1. CaCoSn2 (space group P4/nmm), at 6 GPa: DFT (PBEsol) V/N 19.9 A^3/atom
2. Pb2Cd2SnSe5 (space group P-1), P-1 order with 60% unlike pairs: SG4 (remark: doubtful: it includes the strain energy of another functional's geometry) energy per atom referenced to the C2/m atomic arrangement 0.171 meV per atom
3. wurtzite MnTe (space group #186), (10-10) biaxial strain, ε = -2%: DFT (PBEsol) (remark: not the ground state) lattice parameter c 7.071 Å, crystallographic density Dx 5.031 g/cc, average nearest-neighbor distance 2.694 Å, minimum first-shell distance around Te 2.694 Å, longest Te–neighbour distance in the first coordination sphere 2.701 Å, strain perpendicular to the (10-10) plane 2.457 %; vs experiment: unstrained MnTe (hexagonal, P63/mmc): density 6 g/cm³ (298 K); unstrained MnTe (wurtzite, P63mc): a = 4.48, c = 7.32 Å (298 K)
4. Mg4Cd2STe5 (space group #156): DFT-LDA density of states N(E) averaged over approximately EF ± 0.4 eV 0.204 states/eV per atom
5. MnFe2PtPd2 (space group #10): PET-OMat-S (machine-learned potential) (remark: not the ground state) G_Hill 71.08 GPa, VRH-averaged elastic modulus E 185.2 GPa, ν_VRH 0.303, polycrystalline longitudinal elastic wave velocity vl 4.739 km s⁻¹, transverse wave speed cT in a polycrystalline solid 2.521 km s⁻¹, θD from elastic constants 346.2 K
6. Rh8Ag (space group #139): HSE06 hybrid DFT density of states N(E) averaged over approximately EF ± 0.2 eV 0.822 states/eV per atom
7. InBi (space group P21/m): r2SCAN meta-GGA V/N 30.2 A^3/atom; vs experiment: InBi (P4/nmm): volume 29.88 Å³/atom (diffraction)
8. BeCdSnO4 (space group I-4): MACE-MPA-0 (machine-learned potential) V/N 13.9 A^3/atom
9. ScOI (space group #12), (100) biaxial strain, ε = -2%: rVV10 V/N 22.1 A^3/atom
10. CH7P7S4 (space group #7): r²SCAN+D3(BJ) computed electronic band gap 1.16 eV
11. Pb4Zn4Se7Te (space group #156): BLYP V/N 33.0 A^3/atom
12. Ag2InNiF8 (space group #10): rev-vdW-DF2 net magnetization 0.09 μB per atom
13. La4Zr3ScBi2Sb2 (space group C2): HSE06 hybrid DFT (remark: doubtful: it includes the strain energy of another functional's geometry) ΔEf -0.85 eV atom⁻¹
14. Ca3Ga3Si2SbO14 (space group #150), (0001) biaxial strain, ε = +3%: HSE06 hybrid DFT V/N 12.9 A^3/atom
15. Pb3Sn3S4Se2 (space group #156): MS0 (remark: doubtful: the cells may differ in a second way, such as a distortion that only some of them made, so their differences needn't come from the stated change) computed direct gap Eg,dir 0.267 eV
16. monoclinic benzene (C6H6) (space group #14), under 1 GPa pressure: GLLB-SC computed electronic band gap 6.33 eV
17. Ti3AlC2 (space group #194), +3% shear, axes [1-100] and [0001]: r2SCAN meta-GGA density of states N(E) averaged over approximately EF ± 0.4 eV 0.299 states/eV per atom, elastic strain energy 4.557 meV per atom, shearing stress (τ) 3.839 GPa
18. UPd2Si2 (space group #139): MACE-MPA-0 (machine-learned potential) V/N 17.1 A^3/atom; vs experiment: volume 17.67 Å³/atom (diffraction)
19. Ni3Fe (space group P63/mmc): HSE06 hybrid DFT net magnetization 1.39 μB per atom; vs experiment: Ni3Fe (Cu3Au type, Pm-3m): saturation moment per atom 1.2 μB (ordered, approximate)
20. BeCaTe2 (space group I-42d): DFT (PBEsol) (remark: doubtful: it relaxed to a cell whose proportions differ from the given one's by over 8%) directionally averaged hole effective mass (harmonic mean) 0.327 m₀
21. Li2HgSiSTe3 (space group #8): HSE06 hybrid DFT computed direct gap Eg,dir 1.589 eV, directionally averaged hole effective mass (harmonic mean) 0.701 m₀
22. Li2HgSiS2Se2 (space group Fmm2): r²SCAN+D3(BJ) V/N 21.8 A^3/atom
23. CrMo3C2N2 (space group #156): WC (remark: doubtful: it includes the strain energy of another functional's geometry) ΔEf -0.37 eV atom⁻¹
24. CaLiSeF (space group P4/nmm): DFT (PBEsol) G_Hill 33.64 GPa, VRH-averaged elastic modulus E 83.86 GPa, single-crystal elastic constant C11 115.9 GPa, single-crystal elastic constant C12 21.65 GPa, single-crystal elastic constant C13 34.15 GPa